First-principles data

formula & space group & system & lab value & functional & mean atomic volume [Å³ per atom] \\
\hline
trigonal SnMo$_3$S$_7$Te & P3m1 & - & - & LDA & 18.7 \\
orthorhombic VTi$_2$WC$_4$ & Pmm2 & - & - & r2SCAN & 10.3 \\
cubic ZnIr$_7$ & Fm-3m & - & - & PBEsol & 14.0 \\
cubic WZnBa$_2$O$_6$ & Fm-3m & +1.2% biaxial strain in the (110) plane & unstrained WZnBa2O6 (Fm-3m): volume 13.37 Å³/atom (diffraction) & PET-OMAD-S (machine-learned potential) & 13.5 \\
monoclinic Al$_2$Ag$_2$Mg & C2/m & - & - & PBEsol & 17.2 \\
orthorhombic CaS$_3$ & Aea2 & -0.75% biaxial strain in the (001) plane & - & r2SCAN & 22.2 \\
ZrNbGe2Sb2 & P4mm & -2% biaxial strain in the (001) plane & - & PBEsol & 19.1 \\
AlB2-type ZrB$_2$ & - & +1% biaxial strain in the (10-10) plane & unstrained ZrB2 (P6/mmm): volume 10.18 Å³/atom (diffraction) & LDA & 10.1 \\
trigonal Bi$_2$FeBa$_3$O$_9$ & P-3m1 & at 1.5 GPa & - & PBEsol & 14.6 \\
monoclinic NaGeH & P2$_1$/m & - & - & HSE06 & 17.8 \\
monoclinic ZrSnNa$_2$Se$_2$S$_2$ & P2/m & - & - & r2SCAN & 23.5 \\
Ag2ZnSiS4 & Pmn21 & -1% biaxial strain in the (001) plane & - & PBEsol+D3 & 19.3 \\
rhombohedral Bi$_2$BeKCs$_3$ & R3m & - & - & PET-OMat-S (machine-learned potential) & 51.8 \\
Sn5GeSi3C & Cm & -4.5% biaxial strain in the (001) plane & - & PET-OMat-S (machine-learned potential) & 24.2 \\
tetragonal CuLi$_2$KO$_2$ & I4/mmm & - & - & PBEsol & 12.7 \\
In4As2PSb & I-4 & - & - & PET-OMAD-S+D3(BJ) (machine-learned potential) & 28.0 \\
orthorhombic Ge$_5$Si$_2$C & Cmm2 & - & - & rSCAN & 19.0 \\
orthorhombic VS & Pnma & +0.5% biaxial strain in the (001) plane & unstrained VS (Pnma): volume 14.11 Å³/atom (diffraction) & HSE06 & 13.4 \\
rhombohedral Y$_3$C & R-3c & - & - & r2SCAN+SOC & 25.1 \\
ZnZrO3 & Pnma & - & - & r2SCAN+D3(BJ)-ATM & 11.4 \\
tetragonal Co$_2$ZrBSi & I4mm & - & - & r2SCAN & 11.7 \\
body-centered cubic Nb & - & - & volume 17.98 Å³/atom (diffraction) & BLYP & 18.8 \\
rhombohedral Ti$_3$Si$_4$C$_7$ & R3m & +2% biaxial strain in the (10-10) plane & - & r2SCAN+D3(BJ) & 11.7 \\
NiAs-type SnAu & - & - & volume 22.35 Å³/atom (diffraction) & r2SCAN & 23.0 \\
tetragonal InP & P4/nmm & - & InP (F-43m): volume 25.41 Å³/atom (diffraction) & rVV10 & 23.5 \\
orthorhombic Cr$_3$V & Immm & - & - & PBEsol & 11.5 \\
Ti6GaO & R-3 & - & - & MACE-MPA-0 (machine-learned potential) & 15.1 \\
L21 AlCo$_2$Ti & - & +3.6% biaxial strain in the (001) plane & - & BLYP & 13.3 \\
Y3CuSnS7 & P63 & - & - & PBEsol & 20.5 \\
orthorhombic Ta$_2$O$_5$ & Cmmm & - & Ta2O5 (Pmmm): volume 12.73 Å³/atom (diffraction) & PET-OMat-S (machine-learned potential) & 14.1 \\
trigonal CdAgLaSb$_2$ & P3m1 & - & - & PBEsol & 27.5 \\
tetragonal Zn$_2$MgS$_2$Se & I-4m2 & - & - & LDA & 20.7 \\